Q: What does DFT (r2SCAN) give for InZn₃CuS₅ (space group P1, #1)?
A: The high-frequency dielectric constant ε∞ is 6.23, the ionic dielectric constant is 2.93, the index of refraction is 2.50, the optical birefringence is 0.044, the sub-bandgap reflectance is 0.183 and the αe is 30.7 Å³ per formula unit.

Task: estimate the DFT (r2SCAN) result for RhAsSe (space group P2₁3, #198).
Answer: high-frequency dielectric constant ε∞ 18.7, ionic dielectric constant 3.76, index of refraction 4.33, optical birefringence 0.000, sub-bandgap reflectance 0.390 and αe 10.9 Å³ per formula unit

Q: What does hybrid DFT (HSE06) give for RhMg₂BiO₆ (space group R3, #146)?
A: The high-frequency dielectric constant ε∞ is 7.54, the index of refraction is 2.75, the optical birefringence is 0.069, the sub-bandgap reflectance is 0.217 and the αe is 18.4 Å³ per formula unit.

Q: What does r²SCAN and r²SCAN+rVV10 give for TeO2 (space group Pnma)?
A: The high-frequency dielectric constant ε∞ is 5.25, the ionic dielectric constant is 71.4, the index of refraction is 2.29, the optical birefringence is 0.588, the sub-bandgap reflectance is 0.154 and the αe is 5.94 Å³ per formula unit.
Measurements on TeO2 (alpha, tetragonal paratellurite, P41212) find an electronic permittivity of 5.38 (single crystal, along c, 300 K, FT-IR reflectance). Measurements on TeO2 (phase not stated) find a refractive index of 2.26 (at 633 nm, circularly polarised light). Measurements on TeO2 (tellurite, Pbca) find a size of the birefringence of 0.35 (single crystal, at 671 nm).

Task: estimate the r²SCAN and HSE06 result for LaPdIrO6 (space group P-31c).
Answer: high-frequency dielectric constant ε∞ 6.45, ionic dielectric constant 11.2, index of refraction 2.54, optical birefringence 0.573, sub-bandgap reflectance 0.189 and αe 18.8 Å³ per formula unit

Q: What does hybrid DFT (HSE06) give for Sn₃Ti₇O₂₀ (space group Cmmm, #65)?
A: The high-frequency dielectric constant ε∞ is 5.29, the index of refraction is 2.30, the optical birefringence is 0.164, the sub-bandgap reflectance is 0.155 and the αe is 46.0 Å³ per formula unit.

Task: estimate the r²SCAN+rVV10 and HSE06 result for EuPSe₃ (space group P2₁/c, #14).
Answer: high-frequency dielectric constant ε∞ 6.26, ionic dielectric constant 3.04, index of refraction 2.50, optical birefringence 0.043, sub-bandgap reflectance 0.184 and αe 19.6 Å³ per formula unit

Task: estimate the r²SCAN and r²SCAN+rVV10 result for C₉H₂₀Br₅N (space group I4̄, #82).
Answer: high-frequency dielectric constant ε∞ 3.14, ionic dielectric constant 1.46, index of refraction 1.77, optical birefringence 0.048, sub-bandgap reflectance 0.077 and αe 39.6 Å³ per formula unit

Q: What does hybrid DFT (HSE06) give for PbCo₂H₃P₃O₉ (space group Cm, #8)?
A: The high-frequency dielectric constant ε∞ is 3.19, the index of refraction is 1.79, the optical birefringence is 0.044, the sub-bandgap reflectance is 0.080 and the αe is 21.0 Å³ per formula unit.

Task: estimate the hybrid DFT (HSE06) result for C4H6BCrF5N2 (space group C2/c).
Answer: high-frequency dielectric constant ε∞ 2.20, index of refraction 1.48, optical birefringence 0.171, sub-bandgap reflectance 0.038 and αe 13.9 Å³ per formula unit

Q: What does r²SCAN and PBEsol+U give for agmantinite (SnMnAg₂S₄)?
A: The high-frequency dielectric constant ε∞ is 7.49, the ionic dielectric constant is 2.49, the index of refraction is 2.74, the optical birefringence is 0.098, the sub-bandgap reflectance is 0.216 and the αe is 30.8 Å³ per formula unit.

Task: estimate the r²SCAN+U and HSE06 result for CoMgGe₂O₆ (space group P1̄, #2).
Answer: high-frequency dielectric constant ε∞ 3.38, ionic dielectric constant 4.95, index of refraction 1.84, optical birefringence 0.040, sub-bandgap reflectance 0.087 and αe 11.6 Å³ per formula unit

Q: What does hybrid DFT (HSE06) give for Zn₄Cu₂Sr₉O₁₄ (space group C2/m, #12)?
A: The high-frequency dielectric constant ε∞ is 3.60, the index of refraction is 1.90, the optical birefringence is 0.040, the sub-bandgap reflectance is 0.096 and the αe is 49.5 Å³ per formula unit.

Q: What does DFT (r2SCAN) give for AlGaZnSe₄ (space group I4̄, #82)?
A: The high-frequency dielectric constant ε∞ is 6.22, the ionic dielectric constant is 2.89, the index of refraction is 2.49, the optical birefringence is 0.006, the sub-bandgap reflectance is 0.183 and the αe is 25.7 Å³ per formula unit.

Q: What does DFT (r2SCAN) give for KHC₄O₄Cl₂ (space group P1, #1)?
A: The high-frequency dielectric constant ε∞ is 2.66, the ionic dielectric constant is 3.01, the index of refraction is 1.63, the optical birefringence is 0.247, the sub-bandgap reflectance is 0.057 and the αe is 14.9 Å³ per formula unit.

Task: estimate the hybrid DFT (HSE06) result for Hg₃S₂F₂ (space group I2₁3, #199).
Answer: high-frequency dielectric constant ε∞ 4.88, index of refraction 2.21, optical birefringence 0.000, sub-bandgap reflectance 0.142 and αe 18.4 Å³ per formula unit

Task: estimate the PBEsol+U result for NiRhTeO6 (space group P42nm).
Answer: high-frequency dielectric constant ε∞ 9.81, ionic dielectric constant 8.63, index of refraction 3.13, optical birefringence 0.195, sub-bandgap reflectance 0.266 and αe 17.2 Å³ per formula unit

Task: estimate the DFT (r2SCAN) result for LiMg2RuH7 (space group P63/mmc) (remark: has imaginary modes).
Answer: high-frequency dielectric constant ε∞ 3.93, index of refraction 1.98, optical birefringence 0.172, sub-bandgap reflectance 0.109, αe 11.8 Å³ per formula unit and ωLO,max 1808 cm^-1

Task: estimate the hybrid DFT (HSE06) result for CuBiSrS₃ (space group Cmcm, #63).
Answer: high-frequency dielectric constant ε∞ 7.62, index of refraction 2.76, optical birefringence 0.447, sub-bandgap reflectance 0.219 and αe 22.4 Å³ per formula unit

Task: estimate the hybrid DFT (HSE06) result for calcium molybdate (CaMoO₄) (space group I4₁/amd, #141).
Answer: high-frequency dielectric constant ε∞ 3.10, index of refraction 1.76, optical birefringence 0.079, sub-bandgap reflectance 0.076 and αe 8.79 Å³ per formula unit
When CaMoO4 (powellite, I41/a) is measured, the refractive index is 1.97 (at 589 nm, anisotropic crystal) and the size of the birefringence is 0.011 (at 589 nm).

Q: What does DFT (r2SCAN) give for CaMg(PO4)F (space group C2/c)?
A: The high-frequency dielectric constant ε∞ is 2.62, the ionic dielectric constant is 10.7, the index of refraction is 1.62, the optical birefringence is 0.032, the sub-bandgap reflectance is 0.056 and the αe is 7.62 Å³ per formula unit.
Measurements on it find a refractive index of 1.594 (isokite, at 589 nm, monoclinic).

Q: What does hybrid DFT (HSE06) give for RhAgF₄ (space group C2/c, #15)?
A: The high-frequency dielectric constant ε∞ is 2.99, the index of refraction is 1.73, the optical birefringence is 0.182, the sub-bandgap reflectance is 0.071 and the αe is 8.20 Å³ per formula unit.

Q: What does r²SCAN+U and HSE06 give for Y₂CoS₂O₁₄Te₂ (space group P1̄, #2)?
A: The high-frequency dielectric constant ε∞ is 3.17, the ionic dielectric constant is 5.44, the index of refraction is 1.78, the optical birefringence is 0.101, the sub-bandgap reflectance is 0.079 and the αe is 28.7 Å³ per formula unit.

Q: What does DFT (r2SCAN) give for TiMg₃BaN₄ (space group Cm, #8)?
A: The high-frequency dielectric constant ε∞ is 5.87, the ionic dielectric constant is 10.3, the index of refraction is 2.42, the optical birefringence is 0.076, the sub-bandgap reflectance is 0.173 and the αe is 18.5 Å³ per formula unit.

Task: estimate the hybrid DFT (HSE06) result for ZnTmCsSe₃ (space group Cmcm, #63).
Answer: high-frequency dielectric constant ε∞ 4.92, index of refraction 2.22, optical birefringence 0.280, sub-bandgap reflectance 0.143 and αe 23.5 Å³ per formula unit

Q: What does r²SCAN and r²SCAN+rVV10 give for rubidium disulfide (Rb₂S₂) (space group P6̄2m, #189)?
A: The high-frequency dielectric constant ε∞ is 2.98, the ionic dielectric constant is 2.29, the index of refraction is 1.73, the optical birefringence is 0.168, the sub-bandgap reflectance is 0.071 and the αe is 12.8 Å³ per formula unit.

Task: estimate the hybrid DFT (HSE06) result for NaCuZr2F11 (space group P-1).
Answer: high-frequency dielectric constant ε∞ 2.17, index of refraction 1.47, optical birefringence 0.018, sub-bandgap reflectance 0.037 and αe 14.1 Å³ per formula unit

Q: What does DFT (r2SCAN) give for SrZn2F6 (space group C2/m)?
A: The high-frequency dielectric constant ε∞ is 2.15, the ionic dielectric constant is 5.38, the index of refraction is 1.47, the optical birefringence is 0.020, the sub-bandgap reflectance is 0.036 and the αe is 8.71 Å³ per formula unit.

Task: estimate the DFT (r2SCAN) result for rubidium chromate (Rb₂CrO₄) (space group Pnma, #62).
Answer: high-frequency dielectric constant ε∞ 2.69, ionic dielectric constant 3.91, index of refraction 1.64, optical birefringence 0.012, sub-bandgap reflectance 0.059 and αe 11.2 Å³ per formula unit
When it is measured, the refractive index is 1.71 (orthorhombic, at 589 nm).

Q: What does hybrid DFT (HSE06) give for strontium orthoborate (Sr₃(BO₃)₂) (space group Pnnm, #58)?
A: The high-frequency dielectric constant ε∞ is 2.72, the index of refraction is 1.65, the optical birefringence is 0.025, the sub-bandgap reflectance is 0.060 and the αe is 13.9 Å³ per formula unit.

Task: estimate the hybrid DFT (HSE06) result for BaYCuTe2Se (space group Cmcm).
Answer: high-frequency dielectric constant ε∞ 7.39, index of refraction 2.72, optical birefringence 0.104, sub-bandgap reflectance 0.213 and αe 28.0 Å³ per formula unit

Q: What does DFT (r2SCAN) give for LaAl₃B₄O₁₂ (space group R32, #155)?
A: The high-frequency dielectric constant ε∞ is 3.16, the ionic dielectric constant is 9.96, the index of refraction is 1.78, the optical birefringence is 0.078, the sub-bandgap reflectance is 0.078 and the αe is 18.6 Å³ per formula unit.